Q: What does GFN1-xTB (tight binding) give for hexagonal close-packed iridium (at 10 gigapascals)?
A: The softest optical mode frequency at q = 0 (negative if unstable) is 74.25 cm-1.

Q: What does GFN1-xTB (tight binding) give for Ag5FBr4 (I4/mmm, No. 139) (remark: doubtful)?
A: The hole eff. mass (directional harmonic avg.) is 1.976 m₀.

Q: What does revPBE give for Li4Cl3Br (Cmmm, No. 65)?
A: The formation energy from the elements is -1.68 eV per atom.

Task: estimate the DFT-PBE result for ScGaO3 (C2/m, No. 12) (remark: doubtful).
Answer: hole eff. mass (directional harmonic avg.) 1.390 m₀

Task: estimate the DFT-PBE result for Nb2Si3C5 (P3m1, No. 156) (with the lattice vectors of Ti2Si3C5).
Answer: D(E) averaged from about 0.2 eV below to about 0.2 eV above EF 0.340 states/eV per atom

Task: estimate the DFT-PBEsol result for HfWTa2Si4 (Pm, No. 6).
Answer: average distance from the Ta site to its 7 nearest neighbors 2.638 angstrom

Q: What does PET-OMat-S (machine-learned potential) give for Ca2ZrVO6 (P4/mmm, No. 123)?
A: The softest optical mode frequency at q = 0 (negative if unstable) is -190.0 cm-1.

Task: estimate the rVV10 result for Si2CGe (Cm) (-0.5% biaxial strain in the (001) plane).
Answer: distance from Si to its farthest first-shell neighbor 2.503 angstrom and out-of-plane strain normal to (001) 2.334 %

Q: What does DFT-PBE give for SnSi5C6 (P3m1)?
A: The C13 is 53.46 GPa, the C33 is 485.9 GPa, the C44 is 128.1 GPa, the Poisson's ratio (Voigt–Reuss–Hill average) is 0.181, the empirically predicted hardness HV is 23.44 GPa and the vL (polycrystal) is 9.964 km s⁻¹.

Q: What does PW91 give for ideal beta-cristobalite GeO2 (Fd-3m) (remark: doubtful: it includes the strain energy of another functional's geometry)?
A: The formation energy from the elements is -1.42 eV per atom.
In the lab, GeO2 (phase not stated) shows a formation enthalpy of -580 kJ/mol (298 K).

Q: What does DFT-PBEsol give for SmCo2Al3 (P6/mmm, No. 191) (+0.5% equibiaxial strain in (0001)) (remark: doubtful)?
A: The D(E) averaged from about 0.2 eV below to about 0.2 eV above EF is 2.185 states/eV per atom and the spin polarisation of the electronic states near the Fermi level is 68.24 %.

Q: What does PBE+D3(BJ) give for In4Se3S (P3m1, No. 156) (+0.5% [1-100] uniaxial strain)?
A: The hole eff. mass (directional harmonic avg.) is 0.129 m₀, the energy relative to the unstrained structure is 0.063 meV/atom and the axial stress under uniaxial loading (tensile positive) is 0.277 GPa.

Q: What does DFT-PBE give for gamma′-TaCo3 (-1.5% equibiaxial strain in (111))?
A: The D(E) averaged from about 0.2 eV below to about 0.2 eV above EF is 0.866 states/eV per atom and the average electron speed at the Fermi level is 2.736 10⁵ m/s.

Q: What does MACE-MPA-0 (machine-learned potential) give for YNb (Cm, No. 8) (remark: doubtful: it relaxed to a cell whose proportions differ from the given one's by over 8%)?
A: The atomic volume is 24.7 A^3/atom.

Task: estimate the MACE-MPA-0 (machine-learned potential) result for CdPdO2 (P4/mmm).
Answer: C44 12.46 GPa and Poisson's ratio (Voigt–Reuss–Hill average) 0.385

Q: What does PBE+U give for Gd3RuO7 (Cmcm, No. 63)?
A: The highest spin moment of any atom is 6.840 μ_B.

Task: estimate the rSCAN result for Bi6Se2Te7 (C2/m, No. 12).
Answer: effective mass of electrons 0.14 m₀

Q: What does DFT-PBEsol give for LiNbO3-type lithium tantalate (+0.5% [11-20] uniaxial strain)?
A: The cell length c is 13.76 angstrom, the crystallographic density Dx is 7.420 g/cm3, the mean NN distance is 1.946 angstrom, the minimum first-shell coordination distance d_min of O is 1.922 angstrom, the distance from O to its farthest first-shell neighbor is 2.294 angstrom and the average lateral strain is -0.097 %.
As measured, unstrained LiTaO3 (3m, R3c) has a density of 7.45 g/cm³ (single crystal). As measured, unstrained LiTaO3 (ferroelectric R3c) has a = 5.152, c = 13.777 Å (300 K, hexagonal setting, powder XRD).

Task: estimate the DFT-PBEsol result for SnCO4 (Cc, No. 9).
Answer: average distance from the Sn site to its 4 nearest neighbors 2.001 angstrom

Task: estimate the DFT-PBEsol result for InB2N3 (Cmc2_1, No. 36) (-1.5% equibiaxial strain in (100)).
Answer: energy relative to the unstrained structure 8.675 meV/atom and direction-averaged in-plane stress σip (positive for tension) -11.45 GPa

Task: estimate the DFT-r2SCAN result for Li3PS4 (lithium thiophosphate) (I-42m, No. 121) (+2% [110] uniaxial strain) (remark: doubtful).
Answer: effective mass of electrons 1.20 m₀

Task: estimate the DFT-r2SCAN result for Hf2ZrVSi4 (Pmmm, No. 47) (at 12 gigapascals).
Answer: unit-cell parameter a 3.686 angstrom, b 4.386 angstrom, cell length c 7.506 angstrom, crystallographic density Dx 8.367 g/cm3, mean NN distance 2.612 angstrom and average distance from the V site to its 12 nearest neighbors 2.769 angstrom

Q: What does DFT-PBEsol give for ThFe2 (Fd-3m) (on the lattice of ThOs2)?
A: The net magnetization is 1.12 μ_B/atom.

Task: estimate the DFT-r2SCAN result for NiZnTe3O8 (C2, No. 5).
Answer: net magnetization 0.00 μ_B/atom

Q: What does DFT-r2SCAN give for Sr3CdMn4O8 (Pmmm, No. 47)?
A: The net magnetization is 1.02 μ_B/atom.

Task: estimate the vdW-DF-C09 result for rocksalt tin monophosphide.
Answer: D(E) averaged from about 0.2 eV below to about 0.2 eV above EF 0.311 states/eV per atom and average electron speed at the Fermi level 14.31 10⁵ m/s

Q: What does DFT (LDA) give for BiSbSe3 (R3m, No. 160)?
A: The C44 is 35.82 GPa and the Poisson's ratio (Voigt–Reuss–Hill average) is 0.243.

Q: What does DFT-r2SCAN give for CuZn2GaS4 (I-42m) (+2% uniaxial strain along [001])?
A: The hole eff. mass (directional harmonic avg.) is 0.528 m₀, the energy relative to the unstrained structure is 1.499 meV/atom and the axial stress under uniaxial loading (tensile positive) is 1.302 GPa.

Task: estimate the DFT-PBEsol result for Li3Ag2F5 (Immm, No. 71) (-1.6% equibiaxial strain in (001)).
Answer: atomic volume 10.3 A^3/atom

Task: estimate the DFT (LDA) result for perovskite barium stannate.
Answer: theoretical minimum vertical band gap 1.145 eV
In experiments on it, the smallest direct gap is 3.1 eV (cubic perovskite, single crystal, optical transmission).

Task: estimate the optB88-vdW result for GeSn3 (P2/m).
Answer: atomic volume 33.4 A^3/atom

Task: estimate the DFT-PBE result for a freestanding sheet of W2ZrS3Se3 (remark: doubtful).
Answer: electron affinity 5.27 eV